First-principles data

compound	symmetry	system	functional	remark	result	experiment
BaH2TeO2F4	Pmn21	(100) surface, 8.2 Å film	rMS-RPBEl	doubtful: it includes the strain energy of another functional's geometry	surface energy 0.06 J/m²	-
BaPtAuBi2	-	film with its surfaces parallel to the (100) planes, approximately 10 Å thick, indexed in the ordered unit cell, with P on the outermost Bi sites	r2SCAN	-	work function 3.67 eV	-
Ta6CoC3S6	C2/m	neutral S vacancy (site 2 of 2), 32-atom cell, from the pure elements	r2SCAN	-	defect formation energy 2.76 eV	-
HfGe2SiO8	C2/m	Sn substituting for Ge, 1 in 4	r2SCAN	-	lattice constant a 8.861 Å; lattice constant b 5.975 Å; lattice constant c 4.528 Å; mean distance from the doped site to its 6 nearest neighbours 2.028 Å; change in volume per atom 3.483 %	-
NbPd5Si	Cmmm	-	HSE12	-	calculated band gap 0.00 eV	-
MgLaCu2Ga2	P-3m1	-	SG4	doubtful: it includes the strain energy of another functional's geometry	energy of formation -0.39 eV per atom	-
(100)-oriented Ga5Al7 surface	C2/m	d_slab = 6.6 Å	OFR2	doubtful: it includes the strain energy of another functional's geometry	surface energy 0.68 J/m²	-
(100)-oriented Ag4Cu surface	P4/nmm	d_slab = 5.7 Å	HSE06	-	calculated band gap 0.00 eV	-
Sc2ZrGa2	-	film with its surfaces parallel to the (101) planes, approximately 12 Å thick, indexed in the ordered unit cell, with Sn on the outermost Ga sites	r2SCAN	-	density of states within about 0.2 eV of the Fermi level 1.021 states/eV per atom	-
(110)-oriented HfZrBi surface	I4mm	d_slab = 5.3 Å	MACE-MPA-0 (machine-learned potential)	-	surface energy 0.90 J/m²	-
BaAlBO3F2	P-62c	-	HSE06	-	lattice constant a 4.889 Å; lattice constant c 9.481 Å	a = 4.888, c = 9.403 Å (single crystal, 296 K, single-crystal X-ray diffraction)
chalcopyrite CdSnP2	I-42d	Se substituting for Cd, 25% Se substitution	HISS	-	calculated widest gap near the Fermi level 0.925 eV; calculated gap between filled and empty levels 0.925 eV	undoped CdSnP2 (chalcopyrite, I-42d): band gap = 1.17 eV (298 K, direct)